First-principles data

PET-MAD-S 1.6+D3(BJ) (machine-learned potential) gives Sc2CF2 in #166 (+2.25% biaxial strain in the (0001) plane, other dimensions held) an energy relative to the unstrained cell of 11.61 meV/atom and a mean in-plane stress, positive in tension of 6.121 GPa.
rVV10 gives TeI3 in #8 a lowest optical phonon at the zone centre (negative if imaginary) of 21.71 cm⁻¹.
rVV10 predicts that ordered WOI2.5Br1.5 in #1 has an energy of formation of -1.06 eV per atom.
rVV10 gives HfZrTiTeO5 in P1 a volume of 17.6 Å³ per atom.
MACE-MPA-0 (machine-learned potential) predicts that GaN in #194 has an energy relative to the wurtzite structure of 555.1 meV/atom.
PBEsol+DMFT gives Sn2NiF6 in #147 a calculated band gap of 5.10 eV.
PBEsol predicts that Ta2Mn3Be in R-3m has an elastic constant C33 of 406.1 GPa, an elastic constant C44 of 115.8 GPa, a Poisson's ratio (Hill average) of 0.310, a longitudinal speed of sound in a polycrystal of 5.768 km/s, a transverse speed of sound in a polycrystal of 3.025 km/s and an elastic Debye temperature of 436.7 K.
r2SCAN predicts that Y3PtZn2 in #164 has a resistivity from phonons at 300 K (in the basal plane) of 37.53 μΩ cm, a resistivity from phonons at 300 K (along c) of 49.07 μΩ cm, an electron-phonon coupling constant λ of 0.484 and an electrons' mean free path at 300 K of 4.410 nm.
PBEsol predicts that Mg3HgSe4 in P-43m has a calculated smallest direct gap of 1.327 eV.
LDA predicts that half-Heusler HfPdSn has a volume of 20.1 Å³ per atom. As measured, it has a volume of 20.83 Å³/atom (diffraction).
PBEsol predicts that PbCdSn2S4 in #10 has an energy of formation of -0.49 eV per atom.
HSE06 predicts that NaInSTe in Cc has a calculated band gap of 2.38 eV.
r2SCAN+D3(BJ) gives Ag2InBS4 in #82 (+1% biaxial strain in the (001) plane) a volume of 20.0 Å³ per atom.
SevenNet-l3i5 (machine-learned potential) gives Ta3W2Co in #123 a bulk modulus of 247 GPa.
vdW-DF3-opt1 gives ordered Hg0.75Cd0.25Se in #160 a volume of 29.2 Å³ per atom.
PBEsol gives V2SbS in R3m an elastic Debye temperature of 337.6 K.
SevenNet-l3i5 (machine-learned potential) predicts that Rb2MnCl5Br in I4mm (remark: without LO-TO splitting) has a top optical phonon of 338 cm⁻¹.
HSE06 predicts that CsYHgBr6 in #149 (at 2 GPa) has a calculated band gap of 3.07 eV.
rev-vdW-DF2 predicts that Sn2Te in P63/mmc (on the lattice of Pt2Te) has a density of states within about 0.2 eV of the Fermi level of 0.410 states/eV per atom.
vdW-DF3-opt1 predicts that LaCuSnS3 in #11 (+2% biaxial strain in the (001) plane) has a calculated band gap of 1.25 eV.
r2SCAN gives VNi2Al3 in P4/mmm an energy of formation of -0.54 eV per atom.
HSE06 gives TiNb2CN2 in #156 a volume of 10.6 Å³ per atom.
AM05 gives AgCdHgGaTe4 in #82 an energy of formation of -0.27 eV per atom.
HSE06 gives Ag2Sb in #15 a density of states within about 0.2 eV of the Fermi level of 0.374 states/eV per atom.
HSE06 gives SrLa2Hg3 in #123 (+3% shear strain between [100] and [001]) a density of states within about 0.2 eV of the Fermi level of 0.766 states/eV per atom, an energy relative to the unstrained cell of 1.724 meV/atom and a shear stress of 0.658 GPa.
r2SCAN gives TiNi4Cu in #216 (on the lattice of ScNi4Cu) a mean distance to the nearest neighbour of 2.478 Å and a mean distance from the Ti site to its 16 nearest neighbours of 2.786 Å.
PBEsol predicts that Ta in #229 (+2% uniaxial strain along [001]) has a resistivity from phonons at 300 K (in the basal plane) of 12.74 μΩ cm, a resistivity from phonons at 300 K (along c) of 13.46 μΩ cm, an electron-phonon coupling constant λ of 0.963 and an electrons' mean free path at 300 K of 3.567 nm. In the lab, unstrained Ta (Im-3m) shows a resistivity of 13.1 μΩ cm (polycrystal, 293 K, handbook value) and an electron–phonon coupling constant of 0.65 (empirical value). In the lab, unstrained Ta (bcc, Im-3m) shows a resistivity of 13 μΩ cm (298 K).
PBEsol predicts that hexagonal LiIO3 (at 2.5 GPa) (remark: without LO-TO splitting) has a top optical phonon of 780 cm⁻¹. When LiIO3 (P63) at ambient pressure is measured, the highest zone-centre phonon is 848 cm⁻¹ (single crystal, E1 polar mode, Raman).
PBEsol gives ZnIn2S2Te2 in P1 a bulk modulus of 33 GPa.
vdW-DF predicts that Ir2PdPtO8 in #71 has a density of states within about 0.4 eV of the Fermi level of 0.685 states/eV per atom.
LDA predicts that NaGaGeS4 in #82 has an energy of formation of -0.77 eV per atom.
r2SCAN predicts that Hf5Ni3 in #123 has a lowest optical phonon at the zone centre (negative if imaginary) of 36.85 cm⁻¹.